P₂TaNbO₈ (I-4m2) was studied in PBE, where its theoretical energy gap equals 0.00 eV.
Zn₃CdMg₂O₆ (P3m1) (+2% equibiaxial strain in (0001)) was studied in PBE, where its mean atomic volume equals 13.3 Å³/atom.
L12 AuCu3 (Pm-3m) was studied in PBE, where its mean atomic volume equals 13.5 Å³/atom. Experiment gives it a volume of 13.08 Å³/atom (diffraction).
Within PBE, AlGaN₂ (P3m1) (-0.5% equibiaxial strain in (0001)) is found to have a hole effective mass (harmonic mean over directions) of 0.613 mₑ.
Within PET-OMat-S (machine-learned potential), TaTiZrN₃ (P3m1) is found to have a lowest Γ-point phonon frequency excluding acoustic modes (imaginary reported as negative) of 111.3 cm⁻¹.
GeSi₉ (R3m) (+1.6% [0001] uniaxial strain, lateral dimensions fixed) was studied in Tersoff (force field), where its E_strained − E_unstrained equals 3.007 meV atom⁻¹ and its axial stress under uniaxial loading (tensile positive) equals 2.927 GPa.
Within PBEsol+U, Pb2BiVO6 (P4/mmm) (remark: not the ground state) is found to have a mean atomic volume of 14.0 Å³/atom. Experiment gives Pb2BiVO6 (Pc) a volume of 16.36 Å³/atom (diffraction).
Ni₂Pt₃Fe (P2/m) (+1.6% equibiaxial strain in (001)) was studied in PBEsol, where its longest Pt–X distance (X = first-shell neighbor) equals 2.721 Å and its (001) out-of-plane strain equals -1.145 %.
YPd3Ge (P4mm) (+2% biaxial strain in the (001) plane) was studied in r²SCAN, where its electronic DOS in a window of about ±0.2 eV centered on the Fermi energy equals 0.537 states/eV per atom, its E_strained − E_unstrained equals 4.883 meV atom⁻¹ and its average of the two in-plane principal stresses (tension taken as positive) equals 2.100 GPa.
Sn₄SSe₃ (Cc) was studied in LDA, where its theoretical energy gap equals 0.00 eV. Measurements on Sn4SSe3 (alloy, Pnma) find a band gap of 0.99 eV (77 K).
Within PBEsol, yuanjiangite (SnAu) is found to have a C13 of 65.73 GPa, a C33 of 169.2 GPa, a C44 of 27.88 GPa, a polycrystalline Poisson's ratio ν (Hill average) of 0.381, an aggregate compressional wave velocity VP of 3.235 km/s and an aggregate shear-wave velocity VS of 1.419 km/s. Experimentally, SnAu (P63/mmc) has a Poisson's ratio of 0.3 (δ, polycrystal, resonance).
A 2D sheet of W₂SSe₃ (+3% in-plane uniaxial strain perpendicular to the shortest lattice vector, other dimensions fixed) was studied in PBEsol (remark: doubtful), where its E_vac − E_VBM equals 5.11 eV.